Simulation summary

In experiments on AlCl3 (C2/m) at ambient pressure, the volume is 22.09 Å³/atom (diffraction). When aluminum chloride (R3̄, No. 148) (pressure: 4.5 GPa) is calculated with rVV10, the volume is 19.7 A^3/atom.

We ran PET-OMat-S (machine-learned potential) on Ga2AlNP2 (Imm2) (at 4 GPa) and found that its volume is 16.5 A^3/atom.

When W₂Mo (Cmmm, No. 65) is calculated with PET-OMat-S (machine-learned potential), the volume is 16.0 A^3/atom.

We ran DFT-HSE06 on LiNbCu4 (F-43m) and found that its volume is 13.4 A^3/atom.